At the DFT-PBEsol level, ordered AlP0.25As0.75 (C2/m) shows an average volume per atom of 17.5 Å³ per atom.
At the PET-OMAD-S (machine-learned potential) level, orthorhombic BaSi2 (Pnma) shows an average volume per atom of 27.8 Å³ per atom. In the lab, it shows a volume of 29.03 Å³/atom (diffraction).
At the SCAN level, MgTl2SiSe4 (I-42m) ((001)-plane biaxial strain: +1%) shows an average volume per atom of 27.2 Å³ per atom.
At the DFT-r2SCAN level, SrCaPt3Zn (R3m) (at 5 GPa) shows an average volume per atom of 18.4 Å³ per atom.
According to optB86b-vdW, FeCo2Ga (Fm-3m) ((001)-plane biaxial strain: +0.8%) has an average volume per atom of 11.5 Å³ per atom. Experimentally, unstrained FeCo2Ga (Fm-3m) has a volume of 11.80 Å³/atom (diffraction).
At the PET-OMAD-S (machine-learned potential) level, ordered GeS0.8Se0.2 (R-3m) shows an average volume per atom of 19.5 Å³ per atom.
At the vdW-DF3-opt1 level, alpha-SnS (at 4.5 GPa) shows an average volume per atom of 22.0 Å³ per atom. Experimentally, SnS (Pnma) at ambient pressure has a volume of 24.54 Å³/atom (diffraction).
At the DFT-HSE06 level, MgCdZnTe3 (P2) shows an average volume per atom of 29.1 Å³ per atom.